Calculated properties

As measured, WV2O6 (P42/mnm) has an ordered moment of 0.9 μB (for V, neutron powder diffraction). Calculations on WV₂O₆ in C2 (spins alternating (110) planes) with PBEsol yield a maximum site-projected spin moment of 0.713 μ_B and a relative energy vs. FM start of 42.01 meV per V atom. With PBEsol, we obtain for Mn₂Fe₂Ni₃ in R3m (at 15 GPa) a cell volume per atom of 10 Å³/atom. Calculations on CsNa2SbSe4 in I-42m (-0.8% uniaxial strain along [100]) with MACE-MPA-0 (machine-learned potential) yield a cell volume per atom of 35 Å³/atom. In the lab, unstrained MgWO4 (P2/c) shows a volume of 11.00 Å³/atom (diffraction). Calculations on huanzalaite (magnesium tungstate) (-0.5% uniaxial strain along [010]) with HSE06 yield a cell volume per atom of 11 Å³/atom. With r2SCAN, we obtain for Na₂SnCl₄I₂ in I4/mmm a median energy of optical excitations of 7.869 eV. Calculations on MgGaScSe₂STe in P1 with r2SCAN yield a cell volume per atom of 28 Å³/atom. Calculations on AuIn₂ in Fm-3m with PET-OMAD-S (machine-learned potential) yield a lowest q = 0 optical phonon frequency ν_opt (minus sign if imaginary) of 115.2 1/cm. With PBEsol+DMFT, we obtain for TiO₃ in Cmcm a calculated Eg of 3.3 eV.